| Compound | Symmetry | System | Functional | Mean atomic volume [Å3/atom] | measured |
|---|---|---|---|---|---|
| AlZnScO4 | R3m | -1.2% biaxial strain in the (0001) plane | PET-OMat-S (machine-learned potential) | 11 | - |
| cubic perovskite strontium titanium trioxide | - | at 6 GPa | DFT (PBEsol) | 11 | SrTiO3 (Pm-3m) at ambient pressure: volume 11.91 Å³/atom (diffraction) |